Computed values

When monoclinic ordered Ba2Si0.5Ge0.5O2Se2 (Pm, no. 6) is calculated with PBEsol, the static dielectric constant is 12.5.
When RbKCa2As2 (P4mm) is calculated with PBEsol, the static dielectric constant is 14.0.
When triclinic ordered Sc0.5Ga0.5N (P1, no. 1) is calculated with r²SCAN, the static dielectric constant is 11.6.
When CaGeO3 perovskite (Pnma, no. 62) is calculated with PBEsol, the static dielectric constant is 19.3. Measurements on it find a static permittivity of 25 (perovskite, approximate, decompressed high-pressure phase, infrared reflectivity).
When monoclinic CuAlGaS3Br (Cm, no. 8) is calculated with PBEsol (remark: doubtful), the static dielectric constant is 8.4.
We ran PBEsol on monoclinic Mg2SnPbS2Se2 (Cm, no. 8) (remark: doubtful) and found that its static dielectric constant is 49.5.
When tetragonal NaBaAgSnS4 (I-4, no. 82) (external pressure of 3 GPa) is calculated with PBEsol, the static dielectric constant is 12.1.
When TeAsI (P63mc) is calculated with LDA (remark: doubtful), the static dielectric constant is 39.4.
We ran PBEsol on monoclinic ordered NaInSe1.5Te0.5 (C2, no. 5) and found that its static dielectric constant is 9.2.
We ran r2SCAN+D3(BJ)-ATM on alpha-PbO2-type GeO2 (Pbcn, no. 60) (sheared by +1.5% between the [010] and [100] axes) and found that its static dielectric constant is 12.9. As measured, unstrained GeO2 (P42/mnm) has a static permittivity of 14.5 (single crystal, in the basal plane, infrared reflectance).
We ran r²SCAN on monoclinic K2NaAu3C6 (C2/m, no. 12) and found that its static dielectric constant is 8.5.
We ran PBEsol on trigonal Li3Lu2ScS6 (P-31m, no. 162) and found that its static dielectric constant is 19.7.
We ran PBEsol on CaBr3 (P-1) and found that its static dielectric constant is 11.0.
We ran PBEsol on trigonal BaTiP2S8 (P-3, no. 147) (remark: doubtful) and found that its static dielectric constant is 28.8.
We ran PBEsol on orthorhombic Ba2SrO3 (Cmcm, no. 63) (external pressure of 6 GPa) and found that its static dielectric constant is 17.3.
When monoclinic Li2MgI4 (C2/m, no. 12) is calculated with PBEsol, the static dielectric constant is 7.1.